Computed values

At the r2SCAN level, MgCd2SnS4 [P3m1] shows a calculated density of 3.877 g/cm³, an avg. NN distance rNN of 2.542 angstrom, a unit-cell parameter a of 4.124 angstrom, a c-axis length of 14.43 angstrom and an average of the 4 shortest interatomic distances from the Sn site of 2.818 angstrom.
According to PBE0, tetragonal BaO3Ti (+1.8% shear strain between [110] and [001]) (remark: doubtful: the cells may differ in a second way, such as a distortion that only some of them made, so their differences needn't come from the stated change) has a theoretical direct band gap of 4.757 eV. Experimentally, unstrained BaO3Ti (P4mm) has a smallest direct gap of 3.05 eV (298 K, optical absorption).
According to r2SCAN+D3(BJ), PbZnSSe [P4/mmm] (at 2 GPa) has a DOS near EF (about ±0.2 eV) of 0.185 states/eV per atom and a Fermi velocity averaged over the Fermi surface of 7.564 10⁵ m/s.
At the PET-MAD-S 1.6 (machine-learned potential) level, delta-NW (+1.5% biaxial strain in the (0001) plane) shows a strain energy per atom of 7.189 meV/atom and an average in-plane stress (tensile positive) of 7.270 GPa.
According to LDA, hexagonal hafnium osmium silicide HfOsSi [P-62m] has a DOS near EF (about ±0.2 eV) of 0.431 states/eV per atom.
At the PBE level, monoclinic vanadium selenide V3Se4 [C2/m] (-1% biaxial strain in the (001) plane) shows a net magnetic moment μ of 0.28 μ_B/atom.
According to PBE, monoclinic tantalum molybdenum vanadium carbide Ta2MoVC4 [C2/m] (-1% biaxial strain in the (001) plane) has a theoretical electronic band gap of 0.00 eV.
According to optB86b-vdW, B1 CV has a density of states at the Fermi level of 0.568 states/eV per atom and a Fermi velocity averaged over the Fermi surface of 4.629 10⁵ m/s.
According to PBEsol, rhombohedral lithium bismuth niobium sulfide Li2BiNbS6 [R3] (on the lattice of Li2TaNbS6) has a DOS near EF (about ±0.2 eV) of 0.612 states/eV per atom.
According to MACE-MPA-0 (machine-learned potential), monoclinic CN5Nb3Ta3 [Cm] (-1.6% biaxial strain in the (001) plane) has a volume per atom of 10.7 Å³ per atom.
According to PBEsol, NiAs-type MoN [P6_3/mmc] has a volume per atom of 9.9 Å³ per atom. Measurements on MoN (P63mc) find a volume of 10.01 Å³/atom (diffraction).
At the PBE level, tetragonal vanadium nickel phosphide V9Ni2P4 [P4/mbm] shows a volume per atom of 12.7 Å³ per atom.